According to r2SCAN, Sc3SbO7 in C2221 has a formation energy of -3.1 eV/atom. At the r2SCAN+rVV10 level, the (11-20) facet of trigonal SnZn26Te27 in #156 shows a surface energy of 0.4 J/m2. At the r2SCAN level, the (001) facet of tetragonal Co2FeMn in #129 shows a work function of 3.7 eV. According to r2SCAN+rVV10, the (110) facet of cubic TaRaO3 in #221 has a surface energy of 1.5 J/m2. At the r2SCAN+rVV10 level, the (001) surface of BaSrCuScO3Te in P4/nmm shows a semilocal ionisation energy of 1.78 eV and a semilocal electron affinity of 0.21 eV. At the r2SCAN+D4 level, trigonal GaTeI in #156 shows a shear modulus of 12 GPa and a Young's modulus of 29 GPa. According to r2SCAN+U, rhombohedral Co2CuO4H in #166 has a shear modulus of 76 GPa and a Young's modulus of 205 GPa. At the PBEsol ΔSCF, scaled to measurement level, tetragonal Ba3CaBe4C2N8 in #125 (site: Ba2) shows an estimated energy of Ce³⁺'s lowest 4f-5d absorption of 2.72 eV. At the LDA level, the (111) surface of cubic NiP2 in Pa-3 (no spin) shows a work function of 5.2 eV. At the r2SCAN level, CuAu-type IrNb shows a volume of 16 Å³/atom. In experiments on it, the volume is 15.65 Å³/atom (diffraction). At the r2SCAN level, orthorhombic lithium zirconate (Li2ZrO3) in #70 shows a density of 4.06 g/cm³, an energy above competing phases of 34 meV/atom and a cohesive energy of 5.82 eV/atom. In the lab, Li2ZrO3 (C2/c) shows a density of 4150 kg/m³ (298 K, theoretical density). At the r2SCAN+rVV10 level, rhombohedral BBO (BaB2O4) in #148 shows a theoretical band gap of 5.0 eV. Experiment gives BaB2O4 (β, R3c) a band gap of 6.24 eV (single crystal, 298 K, indirect, optical absorption edge). According to r2SCAN, the (101) facet of tetragonal Zn4Pt3Ni in #139 (ISPIN = 1) has a surface energy of 1.5 J/m2. According to r2SCAN, cubic Laves phase Be2Cu has a bulk modulus of 146 GPa. According to r2SCAN+rVV10, the (101) facet of orthorhombic PtRb6Te2 in #71 has a surface energy of 0.2 J/m2. According to r2SCAN, cubic potassium tantalate (KTaO3) in #221 (remark: no self-trapped carrier was found) has an electron self-trapping energy of 0.00 eV. According to HSE06, MgIn2Se2S2 in Imma has a theoretical band gap of 1.3 eV. At the r2SCAN level, hexagonal Sc4ZnN3 in #194 shows a formation energy of -1.7 eV/atom. At the r2SCAN level, tetragonal Sn2Ru2Sr in #139 shows a net magnetic moment of 0.0 μB/atom. At the diffusion Monte Carlo on cohesion (with LDA's fixed nodes) level, anatase-type zirconia shows a cohesive energy by diffusion Monte Carlo of 7.63 eV per atom. Measurements on ZrO2 (P21/c) find a cohesive energy of 7.59 eV per atom (atomization enthalpy at 298 K, from measured heats, thermochemical cycle). According to HSE06, monoclinic HZO (HfZrO4) in #4 has a theoretical band gap of 5.3 eV. At the r2SCAN+rVV10 level, SrAl2O4 in P21 shows a density of 3.60 g/cm³, an energy above competing phases of -1 meV/atom and a cohesive energy of 6.33 eV/atom. At the r2SCAN+rVV10 level, tetragonal GaY4S3 in #139 shows a density of 4.90 g/cm³, an energy above competing phases of -8 meV/atom, a cohesive energy of 5.67 eV/atom and a states at Fermi level of 0.23 per eV per atom. According to r2SCAN, Ir4Zn2GaSi in R-3m has a shear modulus of 104 GPa and a Young's modulus of 274 GPa. At the r2SCAN+rVV10 level, monoclinic Al14GaIn2Sb17 in #8 shows a density of 4.51 g/cm³, an energy above competing phases of 4 meV/atom and a cohesive energy of 3.41 eV/atom. According to r2SCAN+rVV10, monoclinic CeBa2N2 in #12 has a formation energy of -1.0 eV/atom. At the r2SCAN level, hexagonal Al3BaK2Si3 in #193 shows a shear modulus of 31 GPa and a Young's modulus of 75 GPa. According to HSE06, Cd4GeSi3SbAs7 in P1 has a theoretical band gap of 1.1 eV. According to r2SCAN, the (100) facet of monoclinic AlGaPt2 in #4 (remark: on (100), C next to Pt, O to Al) has a barrier to splitting gaseous CO2 in r2SCAN of 0.97 eV, a barrier to splitting adsorbed CO2 in r2SCAN of 1.10 eV and a transition-state energy for splitting CO2 in r2SCAN of 0.97 eV. According to r2SCAN, CuAl3Si2O10 in Pca21 has a bulk modulus of 161 GPa. According to r2SCAN+rVV10, tetragonal K8Cs3SbTe4 in #87 has a formation energy of -1.1 eV/atom. At the HSE06 level, monoclinic Nb2TiS9 in #11 shows a theoretical least direct gap of 1.18 eV.